ordered Zn₀.₇₅Cd₀.₂₅S₀.₂₅Se₀.₅Te₀.₂₅ (#1) | r2SCAN0 | computed band gap: 2.9 eV
LaRu2GeP (I4mm) | vdW-DF-C09 | computed band gap: 0.0 eV
CGaZr₂ (#160) | HISS | computed band gap: 0.0 eV
FeNb₅ (#65) | HSE06 | computed band gap: 0.0 eV
Al₃CuTi₄ (#156) | HSE06 | computed band gap: 0.0 eV
AgHg2BSe4 (I-4), +1.6% biaxial strain in the (001) plane, other dimensions held | HSE06 | computed band gap: 0.6 eV
AgBaCaIrN (#74), -0.5% biaxial strain in the (001) plane | r²SCAN | computed band gap: 0.0 eV
PtRh3 (Cmmm) | HSE06 | computed band gap: 0.0 eV
In₂Te₅ (#12) | r2SCAN+D4 | computed band gap: 0.8 eV
Al₅Bi₃InP₃ (#156), on the lattice of InAl5P3Sb3 | HISS | computed band gap: 0.0 eV
Ca2Y2AgAuTe6 (Amm2), -2% biaxial strain in the (001) plane | HSE06 | computed band gap: 1.2 eV
SnGeO4 (I-4m2) | HSE06 | computed band gap: 3.2 eV
Cs2Na2Mg4SbAs3 (I4mm), -2.4% biaxial strain in the (001) plane | HSE06 | computed band gap: 1.4 eV
Al₄BiPSb₂ (#115) | HSE06 | computed band gap: 1.1 eV
alpha-rhombohedral B | HSE06 | computed band gap: 2.2 eV; vs experimental value: B (phase not stated): band gap 1.55 eV (298 K)
Pb₄Se₄SnTe (#160) | HISS | computed band gap: 0.7 eV; vs experimental value: Pb4Se4SnTe (alloy, Fm-3m): band gap 0.14 eV (300 K, handbook value)